r2SCAN run on Ag2Al2TeS3 (C2), (20-1)-oriented surface finished: γ_surf = 0.44 J/m^2
r2SCAN+rVV10 run on Y2MgO2Se2 (R-3m) finished: crystallographic density D_x = 5.17 g/cm3, energy relative to competing phases = -2 meV atom⁻¹, cohesive energy (E_coh) = 5.99 eV/atom
HSE06+D3 run on HfSn3S8 (P6_3mc) finished: E_form = -0.78 eV/atom
an estimate of Ce³⁺'s light (PBEsol ΔSCF and a learned potential's force constants, scaled to measurement) run on Gd3SiO5N (Cmc21) finished: estimated E_em (Ce³⁺, 5d→4f) = 2.34 eV
r2SCAN+rVV10 run on Co3TeO8 (R-3m) finished: crystallographic density D_x = 5.69 g/cm3, energy relative to competing phases = 93 meV atom⁻¹, cohesive energy (E_coh) = 4.50 eV/atom, DOS(E_F) = 0.06 per eV per atom
r2SCAN+rVV10 run on V4Re2Si4O25 (P-1) finished: B_0 = 25 GPa
HSE06+D3 run on HgMo2Te4 (R-3m) finished: V/N = 23.9 Å3/atom
r2SCAN run on Na3AuAl4Si8O24 (P2) finished: total magnetic moment per atom = 0.00 μB per atom
r2SCAN run on Na2PdSnSe4 (I4/mcm) finished: calculated band gap E_g = 1.08 eV
r2SCAN run on AgCuTa2O6 (C2/m), (111)-oriented surface finished: VBM depth below vacuum = 7.45 eV
r2SCAN+rVV10 run on Tl2ThBr6 (C2/c) finished: total magnetic moment per atom = 0.00 μB per atom
r2SCAN run on ThHf2O6 (Pbcn), (311)-oriented surface, against: GaN finished: depth of the valence band maximum below the vacuum level in semilocal DFT = 7.12 eV, depth of the conduction band minimum below the vacuum level in semilocal DFT = 1.80 eV
r2SCAN run on KTi6O12 (C2/m) (remark: the magnetic order is undecided) finished: maximum local moment m_max = 0.14 μB, net magnetization = 0.05 T, modulus of the electron spin polarization P(E_F) = 81 %, lowest energy among non-FM spin configurations, referenced to FM = 0.0 meV per magnetic atom
r2SCAN+rVV10 run on CoBi3 (P2_1/c), (031)-oriented surface finished: vacuum work function = 3.95 eV
r2SCAN run on KMoS2 (P2/m) finished: crystallographic density D_x = 2.62 g/cm3, energy relative to competing phases = 241 meV atom⁻¹, cohesive energy (E_coh) = 3.95 eV/atom
an optimally tuned hybrid (PBE-based, with a spin-orbit correction) run on luzonite Ga3AlAs4 (P-43m) finished: excess of the minimum direct energy gap over E_g as predicted by the optimally tuned hybrid = 0.00 eV